DFT results

[HSE06] MoGeO2 in R-3m: calculated band gap = 0.00 eV
[r2SCAN] cubic HfZrRh4 in F-43m: volume = 16.3 Å³ per atom
[PET-MAD-S 1.6+D3(BJ) (machine-learned potential)] rhombohedral RbRhS2 in R3m (remark: without LO-TO splitting): highest zone-center phonon = 319 cm⁻¹
[LDA] rhombohedral CdZn3O4 in R3m (remark: doubtful: it includes the strain energy of another functional's geometry): formation energy = -1.54 eV per atom
[r2SCAN] cubic CaAgBi in F-43m: volume = 27.8 Å³ per atom
[WC] monoclinic CsKAg2O4 in C2: calculated smallest direct gap = 1.477 eV
[PBEsol] orthorhombic RhNiCu2 in Pmm2: lowest optical phonon at the zone centre (negative if imaginary) = 121.2 cm⁻¹
[PBEsol] tetragonal YAu2Si2 in I4/mmm: bulk modulus = 131 GPa
[PBEsol] RuNi7 in Fm-3m: lowest optical phonon at the zone centre (negative if imaginary) = 128.7 cm⁻¹
[MACE-MPA-0 (machine-learned potential)] tetragonal BaSr3Sn4O12 in P4/mmm (remark: without LO-TO splitting): highest zone-center phonon = 708 cm⁻¹
[TASK] orthorhombic K2Mg3GeP4 in C222: calculated band gap = 1.73 eV
[LDA] monoclinic KNaAg2C4N4 in P2/m: hole mass (harmonic mean over directions) = 2.172 m_e
[PBEsol] AlAsTe2 in R3m, on the lattice of TlAsTe2: mean distance to the nearest neighbour = 2.863 Å, mean distance from the Al site to its 6 nearest neighbours = 3.266 Å
[OFR2] tetragonal Ti2VAg in P42/mmc: volume = 15.5 Å³ per atom
[optB86b-vdW] monoclinic Y6AsPS4 in C2/m: density of states within about 0.4 eV of the Fermi level = 0.383 states/eV per atom
[PBEsol] MnGaSi in P4/nmm: highest zone-centre vibration of the computed cell = 461.1 cm⁻¹
[PBEsol] trigonal Ga2AlN3 in P3m1: volume = 11.1 Å³ per atom
[PBEsol] trigonal Zn3Be3Se5Te in P3m1: elastic Debye temperature = 323.6 K
[HSE06] CdBi2PbO6 in R3: volume = 15.5 Å³ per atom
[r2SCAN] tetragonal YScSe2 in P4/mmm: formation energy = -1.89 eV per atom
[HSE06] tetragonal Ba2Ag2SeTeCl2 in P4mm (remark: without LO-TO splitting): highest zone-center phonon = 213 cm⁻¹
[HSE06] monoclinic Cu3TaSeS2Te in Cm (remark: doubtful: it includes the strain energy of another functional's geometry): energy of mixing from Cu3TaS3Te and Cu3TaSe3Te in the R3m structure = -0.342 meV/atom
[vdW-DF2] tetragonal TaP in I41md, -0.8% biaxial strain in the (001) plane (remark: without LO-TO splitting): highest zone-center phonon = 384 cm⁻¹; vs lab value: unstrained TaP (non-centrosymmetric body-centred tetragonal (NbAs type), I41md): highest zone-centre phonon 410.9 cm⁻¹ (single crystal, 300 K, polarized micro-Raman)
[r2SCAN] MgScNi in I4mm: resistivity times mean free path, ρλ (in the basal plane) = 14.60 10⁻¹⁶ Ω m², resistivity times mean free path, ρλ (along c) = 10.05 10⁻¹⁶ Ω m²
[WC] orthorhombic BaCaAuAg in Amm2 (remark: doubtful: it includes the strain energy of another functional's geometry): formation energy = -0.48 eV per atom
[MACE-MPA-0 (machine-learned potential)] trigonal Pb2CdSe2Te in P3m1: elastic constant C44 = 18.99 GPa, Poisson's ratio (Hill average) = 0.329, longitudinal speed of sound in a polycrystal = 2.905 km/s, transverse speed of sound in a polycrystal = 1.467 km/s, elastic Debye temperature = 158.3 K
[HSE06] NiAs-type IrSb, +2.4% uniaxial strain along [1-100]: density of states within about 0.2 eV of the Fermi level = 0.355 states/eV per atom, mean Fermi velocity = 9.802 10⁵ m/s, energy relative to the unstrained cell = 6.593 meV/atom, uniaxial stress, positive in tension = 4.189 GPa
[SOGGA] tetragonal NiCu8 in I4/mmm: formation energy = 0.00 eV per atom
[PBEsol] MgCd2Zn in Fm-3m (remark: doubtful: the cell is unstable against strain in DFT): elastic constant C11 = 39.50 GPa, elastic constant C12 = 62.50 GPa, elastic constant C44 = 9.86 GPa
[HSE06] orthorhombic TiCoNiAl in Pmmm: density of states within about 0.2 eV of the Fermi level = 0.463 states/eV per atom, mean Fermi velocity = 4.682 10⁵ m/s
[rMGGAC] rhombohedral Cd3Hg2Se5 in R3m: calculated smallest direct gap = 0.916 eV
[vdW-DF3-opt1] LiI in P-3m1: lowest optical phonon at the zone centre (negative if imaginary) = 46.02 cm⁻¹